At the DFT (r2SCAN) level, Na4MgGe2Se6 (C2) (remark: without LO-TO splitting) shows a highest zone-center phonon of 321 cm-1. At the DFT (r2SCAN) level, tetragonal BaTiO3 (P4mm) (remark: has imaginary modes; without LO-TO splitting) shows a highest zone-center phonon of 552 cm-1. When it is measured, the highest zone-centre phonon is 515 cm⁻¹ (single crystal, Raman). At the DFT (r2SCAN) level, CeNi2As2 (P4/nmm) (remark: without LO-TO splitting) shows a highest zone-center phonon of 261 cm-1. At the r2SCAN+rVV10 level, KAl2(PO4)2F·4H2O (Pba2) (remark: without LO-TO splitting) shows a highest zone-center phonon of 3452 cm-1. At the r2SCAN+U level, TiV3O8 (P1) (remark: without LO-TO splitting) shows a highest zone-center phonon of 892 cm-1. According to r2SCAN+rVV10, C2H9NO6P2 (P-1) (remark: has imaginary modes; without LO-TO splitting) has a highest zone-center phonon of 3412 cm-1. At the DFT (r2SCAN) level, PdCuAsO (P4/nmm) (remark: without LO-TO splitting) shows a highest zone-center phonon of 525 cm-1. According to DFT (r2SCAN), BaO (P63/mmc) (remark: without LO-TO splitting) has a highest zone-center phonon of 418 cm-1. Experiment gives BaO (Fm-3m) a highest zone-centre phonon of 146 cm⁻¹ (infrared TO mode).